{"compound": "Mg2ZnN2", "space_group": "Pnnm", "method": "HSE06 hybrid DFT", "V/N [Å³ per atom]": 13.0}
{"compound": "Al2CaSe4", "space_group": "R-3m, no. 166", "method": "HSEsol", "V/N [Å³ per atom]": 25.7}
{"compound": "Li2IBr", "space_group": "I-42d", "method": "r2SCAN meta-GGA", "V/N [Å³ per atom]": 28.9}
{"compound": "ZnCo2Se4", "space_group": "Fd-3m", "method": "r2SCAN meta-GGA", "shear modulus [GPa]": 50, "modulus of elasticity in tension [GPa]": 127}
{"compound": "magnesium metaborate (MgB2O4)", "space_group": "Pc, no. 7", "method": "r2SCAN meta-GGA", "bulk modulus B [GPa]": 168}
{"compound": "MoCoCl5", "space_group": "Cmme, no. 67", "method": "r2SCAN+U+rVV10", "calculated minimum direct band gap [eV]": 3.53}
{"compound": "VIrO4", "space_group": "P21, no. 4", "method": "r2SCAN meta-GGA", "net magnetization [Bohr magnetons per atom]": 0.00}
{"compound": "V5Fe8Al3", "space_group": "Pm-3m", "system": "double counting: fixed, kelvin: 600", "method": "PBEsol+DMFT at 600 K with a fixed double counting", "relative DMFT spectral weight of the magnetic ions at the poorer gap edge (taken as 0 for no gap or a gap set by a wide band) [%]": 0.0}
{"compound": "Ba6AsN3", "space_group": "P63/m, no. 176", "method": "r2SCAN meta-GGA", "enthalpy of formation [eV per atom]": -0.76}
{"compound": "BaBiO3", "space_group": "Pm-3m", "method": "DFT (PBE)", "V/N [Å³ per atom]": 17.2, "measured": "BaBiO3 (C2/m): volume 16.35 Å³/atom (diffraction)"}
{"compound": "Cu2Na7Cl11", "space_group": "P-1, no. 2", "method": "r2SCAN meta-GGA", "calculated density [g/cc]": 2.33, "cohesive energy (E_coh) [eV per atom]": 3.12}
{"compound": "RhFeSr2O6", "space_group": "R-3m, no. 166", "method": "r2SCAN meta-GGA", "net magnetization [Bohr magnetons per atom]": 0.50}
{"compound": "LaMgGa", "space_group": "P-62m", "system": "(20-21) surface", "method": "r2SCAN meta-GGA", "surface formation energy [J m⁻²]": 1.05}
{"compound": "SrCo2P2", "space_group": "I4/mmm", "method": "DFT (PBEsol)", "V/N [Å³ per atom]": 15.9, "measured": "volume 16.71 Å³/atom (diffraction)"}
{"compound": "LiInI4", "space_group": "I-4", "method": "DFT (PBE)", "V/N [Å³ per atom]": 47.7, "measured": "LiInI4 (P21/c): volume 40.04 Å³/atom (diffraction)"}
{"compound": "TiNaBr4", "space_group": "P21/c, no. 14", "method": "r2SCAN+rVV10", "remark": "the magnetic order is undecided", "net magnetization [Bohr magnetons per atom]": 0.17}
{"compound": "AlLiSi2O6", "space_group": "Fmm2, no. 42", "method": "r2SCAN meta-GGA", "net magnetization [Bohr magnetons per atom]": 0.00}
{"compound": "VK2AsO5", "space_group": "Pma2, no. 28", "method": "r2SCAN meta-GGA", "V/N [Å³ per atom]": 17.7}
{"compound": "AlNaP2S6", "space_group": "Fdd2, no. 43", "method": "r2SCAN meta-GGA", "net magnetization [Bohr magnetons per atom]": 0.00}
{"compound": "Re6SiB2", "space_group": "Pbcn, no. 60", "method": "r2SCAN meta-GGA", "enthalpy of formation [eV per atom]": -0.13}
{"compound": "V2Li7O2Br9", "space_group": "C2/m, no. 12", "method": "r2SCAN+U+rVV10", "remark": "the magnetic order is undecided", "net magnetization [Bohr magnetons per atom]": 0.20}
{"compound": "Rb2La3AsS4", "space_group": "R-3m", "method": "r2SCAN+rVV10", "remark": "the crystal is unstable", "decomposition energy for release of solid S [eV per S atom]": 3.59}
{"compound": "Sc3RuIn2", "space_group": "P-3m1", "system": "no spin", "method": "r2SCAN meta-GGA", "shear modulus [GPa]": 38, "modulus of elasticity in tension [GPa]": 100}
{"compound": "MoLiO2", "space_group": "P21/m, no. 11", "method": "r2SCAN meta-GGA", "enthalpy of formation [eV per atom]": -2.09}